{"compound": "ZnVSrF₆(11-20) surface", "space_group": "P312, #149", "system": "10.8 Å film", "method": "HISS", "max. atomic spin moment m_s [μ_B]": 2.458}
{"compound": "TiZr₂S₆", "space_group": "P-3m1, #164", "system": "Cuᵢ⁰, 36-atom cell", "method": "HSE06+D3(BJ)", "calculated largest energy gap near the Fermi level [eV]": 0.971, "calculated energy gap between occupied and unoccupied states [eV]": 0.000}
{"compound": "2H-tungsten(IV) telluride", "system": "Ge_{Te}, 1 in 16", "method": "DD-RSH-CAM", "calculated largest energy gap near the Fermi level [eV]": 0.696, "calculated energy gap between occupied and unoccupied states [eV]": 0.696, "measured": "WTe2 (1T' monolayer, Pmn21): band gap 0.06 eV (monolayer, film, ARPES)"}
{"compound": "Zn₂HgTe₃", "space_group": "I-4m2, #119", "method": "LDA", "remark": "doubtful: it includes the strain energy of another functional's geometry", "enthalpy of formation [eV per atom]": -0.28}
{"compound": "In2Ga3As3Sb2", "space_group": "Imm2", "system": "(100) surface, 4.2 Å film", "method": "HSE06", "E_vac − E_CBM [eV]": 3.53}
{"compound": "AlGd", "system": "slab cut parallel to the (110) plane, about 8 Å thick", "method": "LDA", "electronic density of states near the Fermi level (within about 0.2 eV) [states/eV per atom]": 1.332, "spin polarization ratio near the Fermi energy [%]": -21.06, "max. atomic spin moment m_s [μ_B]": 7.041}
{"compound": "Pd₉WMgLi", "space_group": "I4/mmm, #139", "method": "AM05", "electronic density of states near the Fermi level (within about 0.4 eV) [states/eV per atom]": 0.769}
{"compound": "1T-PtSe2", "space_group": "P-3m1", "system": "V substituting for Pt, 1 in 9", "method": "r2SCAN", "remark": "doubtful: it includes the strain energy of another functional's geometry", "energy of substitution [eV]": -0.60}
{"compound": "HfO2", "space_group": "Pca21", "system": "Br substituting for O (3-fold site), 1 in 16", "method": "WC", "net magnetic moment of the simulation cell (spin only) [μ_B]": 1, "max. atomic spin moment m_s [μ_B]": 0.181}
{"compound": "Bi₆AuPt", "space_group": "C2/m, #12", "system": "Va_{Au}⁰, 32-atom cell, from the pure elements", "method": "r2SCAN+SOC", "remark": "doubtful: it includes the strain energy of another functional's geometry", "formation enthalpy [eV]": 0.23}
{"compound": "AlCa₂F₈", "system": "slab cut parallel to the (100) plane, about 13 Å thick (on the ordered crystal's own axes), with Mg for the outermost Ca", "method": "SG4", "electronic density of states near the Fermi level (within about 0.2 eV) [states/eV per atom]": 1.150}
{"compound": "Ni₄PtFe₃", "space_group": "I4/mmm, #139", "system": "Ni_{Pt}⁰, 32-atom cell", "method": "TM", "electronic density of states near the Fermi level (within about 0.4 eV) [states/eV per atom]": 0.782, "spin polarization ratio near the Fermi energy [%]": -59.63, "net magnetic moment of the simulation cell (spin only) [μ_B]": 47.63, "max. atomic spin moment m_s [μ_B]": 2.906}
{"compound": "YSc2AlN4", "space_group": "R-3m", "system": "neutral Sc-on-Y antisite, 32-atom cell, from the pure elements", "method": "HSE06", "remark": "doubtful: it includes the strain energy of another functional's geometry", "formation enthalpy [eV]": -0.83}
{"compound": "Sn₃ScMg₂(100) surface", "space_group": "Cmmm, #65", "system": "4.5 Å film", "method": "r2SCAN", "calculated band-gap energy [eV]": 0.00}
{"compound": "LaLuCu2O5", "space_group": "Cm", "method": "PBEsol", "V/N [Å^3/atom]": 12.7}
{"compound": "Al₄CO₄ (aluminium tetraoxycarbide)", "space_group": "Cmc2₁, #36", "system": "Pt_{Al} (site 1 of 3), 1 in 24", "method": "M06-SX", "calculated energy gap between occupied and unoccupied states [eV]": 1.962, "net magnetic moment of the simulation cell (spin only) [μ_B]": 1, "max. atomic spin moment m_s [μ_B]": 0.405}
{"compound": "Al₂Ti₆O(0001) surface", "space_group": "P-3m1, #164", "system": "9.3 Å film", "method": "GAM", "work function Φ [eV]": 4.40}
{"compound": "ZrAg₃NaSe₂S₂", "space_group": "Cmm2, #35", "method": "GAM", "electron effective mass m* [mₑ]": 0.34}
{"compound": "CuNiBa₆", "space_group": "P-31c, #163", "system": "Co_{Ni}, 1 in 4", "method": "HSE06", "electronic density of states near the Fermi level (within about 0.4 eV) [states/eV per atom]": 0.774}
{"compound": "GdFeO3-type lanthanum titanium trioxide", "system": "Zr_{Ti}, 1 in 8", "method": "vdW-DF-C09", "remark": "doubtful: the cells may be in different spin or electronic states, so their differences needn't come from the stated change", "electronic density of states near the Fermi level (within about 0.4 eV) [states/eV per atom]": 0.485}
{"compound": "NiLaAs₂(100) surface", "space_group": "P4/nmm, #129", "system": "9.9 Å film", "method": "BLYP", "work function Φ [eV]": 3.15}
{"compound": "Au₂TiHf", "space_group": "C2/m, #12", "method": "HSE06", "enthalpy of formation [eV per atom]": -0.50}
{"compound": "PtAl4Si", "space_group": "R-3m", "method": "LDA", "electronic density of states near the Fermi level (within about 0.4 eV) [states/eV per atom]": 0.329}
{"compound": "W₄Ta₃", "space_group": "I4/mmm, #139", "system": "Va_{Ta}⁰ (14-fold site), 35-atom cell", "method": "HISS", "electronic density of states near the Fermi level (within about 0.4 eV) [states/eV per atom]": 0.534}